- rhombohedral WTiCN (R3m, rhombohedral): PET-OMat-S (machine-learned potential) bulk modulus K 294 GPa
- BAlP2 (P-4m2): PET-MAD-S 1.6 (machine-learned potential) bulk modulus K 102 GPa
- rhombohedral TiSi5N8 (R-3m, rhombohedral): MACE-MPA-0 (machine-learned potential) bulk modulus K 294 GPa
- rhombohedral Mg2ZrSiO6 (R3, rhombohedral): rigid-ion Morse (force field) bulk modulus K 158 GPa
- cubic Ru2FePb (Fm-3m, cubic): PBEsol bulk modulus K 208 GPa
- Ni (Fm-3m): PBE bulk modulus K 197 GPa; vs experiment: bulk modulus 190 GPa (adiabatic)
- cubic In4As3P (P-43m, cubic): PBEsol bulk modulus K 58 GPa
- tetragonal lead zirconate titanate 50/50 (P4/mmm, tetragonal): SevenNet-l3i5 (machine-learned potential) bulk modulus K 163 GPa; vs experiment: PbZr0.5Ti0.5O3 (alloy): bulk modulus 76 GPa (ceramic, sample possibly porous)
- tetragonal InNaSe (P4/mmm, tetragonal): PBE bulk modulus K 19 GPa
- monoclinic HfZrN2 (C2/m, monoclinic): PET-OMat-S (machine-learned potential) bulk modulus K 243 GPa
- orthorhombic FeCo2Ni (Pmmm, orthorhombic): PET-OMat-S (machine-learned potential) bulk modulus K 174 GPa
- orthorhombic VNbN2 (Pmm2, orthorhombic): PET-OMAD-S (machine-learned potential) bulk modulus K 305 GPa
- tetragonal Cs2SnGeCl6 (P4/mmm, tetragonal): PET-MAD-S 1.6 (machine-learned potential) bulk modulus K 26 GPa
- Ta4NBr (P4mm): MACE-MPA-0 (machine-learned potential) bulk modulus K 81 GPa
- AlSb (F-43m): PET-MAD-S 1.6 (machine-learned potential) bulk modulus K 51 GPa; vs experiment: bulk modulus 58.2 GPa
- monoclinic In3GaAlN5 (Cm, monoclinic): MACE-MPA-0 (machine-learned potential) bulk modulus K 161 GPa
- cubic cadmium(II) sulfide (F-43m, cubic): r2SCAN+D4 bulk modulus K 62 GPa; vs experiment: CdS (P63mc): bulk modulus 62 GPa
- Na2TaNbO6 (P4/mmm): SevenNet-0 (machine-learned potential) bulk modulus K 186 GPa
- cubic Ba2TiMoO6 (Fm-3m, cubic): PET-OMat-S (machine-learned potential) bulk modulus K 152 GPa
- rhombohedral HfZr3O8 (R-3m, rhombohedral): SevenNet-0 (machine-learned potential) bulk modulus K 229 GPa
- rhombohedral GaY4N5 (R3m, rhombohedral): PET-OMat-S (machine-learned potential) bulk modulus K 111 GPa
- orthorhombic Al4P3As (Amm2, orthorhombic): PBE bulk modulus K 79 GPa
- monoclinic Ir2Pt2GeSi3 (Pm, monoclinic): PET-OMAD-S (machine-learned potential) bulk modulus K 196 GPa
- trigonal Mg2Zn4S5Se (P3m1, trigonal): PET-OMat-S (machine-learned potential) bulk modulus K 60 GPa